1. Lu2S2BrI (space group Pmm2, No. 25): rVV10 E_form -2.1 eV/atom
2. Sc2RuPt (space group P4/mmm): r²SCAN (remark: doubtful) Fermi-surface average of v_F 5.495 10⁵ m/s
3. ZrGe4SiN8 (space group R3m, No. 160): SCAN+rVV10 calculated lowest direct band-gap energy E_dir 1.762 eV
4. Mg2AgAl intermetallic (space group P6_3/mmc, No. 194): HSE density of states within about 0.2 eV of the Fermi energy 0.236 states/eV per atom
5. kesterite-type CZTSe, +1.5% shear strain between [110] and [001]: GGA-PBEsol (remark: without LO-TO splitting) highest phonon wavenumber at q = 0 (without LO–TO splitting) 222 cm⁻¹; vs measured: unstrained Cu2ZnSnSe4 (I-4): highest zone-centre phonon = 236 cm⁻¹ (powder, Raman)
6. alpha-AgGaO2 (space group R-3m), -3% biaxial strain in the (0001) plane: DD-r2SCANH calculated lowest direct band-gap energy E_dir 3.562 eV; vs measured: unstrained AgGaO2 (β, Pna21): band gap = 2.1 eV
7. GaAlTeS (space group P3m1, No. 156), -2.4% biaxial strain in the (0001) plane: DD-r2SCANH calculated lowest direct band-gap energy E_dir 1.945 eV
8. Ga3In2P4Sb (space group Imm2, No. 44): r²SCAN cell volume per atom 24 A^3/atom
9. In4AlNSb4 (space group R3m, No. 160): r²SCAN lowest zone-centre optic mode frequency (negative when imaginary) -226.8 cm⁻¹
10. SiSe2 (space group Ibam): HSE cell volume per atom 30 A^3/atom
11. Zr3Mo intermetallic (space group P4/nmm, No. 129): r²SCAN (remark: doubtful) density of states within about 0.2 eV of the Fermi energy 1.423 states/eV per atom
12. IrRu3 intermetallic (space group Imm2, No. 44): GGA-PBEsol density of states within about 0.4 eV of the Fermi energy 0.821 states/eV per atom, highest zone-center phonon frequency of the computed cell 255.9 cm⁻¹, mixing enthalpy (reference states: Ru and Ir, both in space group P63/mmc) -65.80 meV atom⁻¹
13. CdIn2GeSbAs3 (space group Cm, No. 8): r2SCAN+SOC calculated electronic band gap 0.0 eV
14. MgAl2GeN4 (space group I-42m): vdW-DF-cx lowest zone-centre optic mode frequency (negative when imaginary) 273.6 cm⁻¹
15. Nb3Ni2 intermetallic (space group I4/mmm, No. 139): MACE-MPA-0 (machine-learned potential) Hill shear modulus 65.87 GPa, VRH Young's modulus 175.4 GPa, elastic stiffness coefficient c11 235.7 GPa, elastic stiffness coefficient c12 160.6 GPa, elastic stiffness coefficient c13 119.0 GPa, elastic stiffness coefficient c33 289.2 GPa
16. BeCu2SiTe4 (space group I-4, No. 82): PET-OMat-S (machine-learned potential) Hill shear modulus 28.93 GPa, VRH Young's modulus 73.53 GPa, elastic stiffness coefficient c11 79.05 GPa, elastic stiffness coefficient c12 40.73 GPa, elastic stiffness coefficient c13 40.90 GPa, elastic stiffness coefficient c33 78.42 GPa